According to PET-OMat-S (machine-learned potential), Zn2RhCu (P4mm) has a volume of 13.7 A^3/atom.
As measured, Mg3La (Fm-3m) has a volume of 26.29 Å³/atom (diffraction). According to WC, Mg$_3$La (Pm$\bar{3}$m, No. 221) has a volume of 27.2 A^3/atom.
At the PBEsol level, MgCd$_2$S$_3$ (I$\bar{4}$m2, No. 119) (+1.5% uniaxial strain along [001]) shows a volume of 24.1 A^3/atom.
According to MACE-MPA-0 (machine-learned potential), Cd$_2$Zn$_2$S$_3$Te (R3m, No. 160) (-1% biaxial strain in the (0001) plane) has a volume of 24.9 A^3/atom.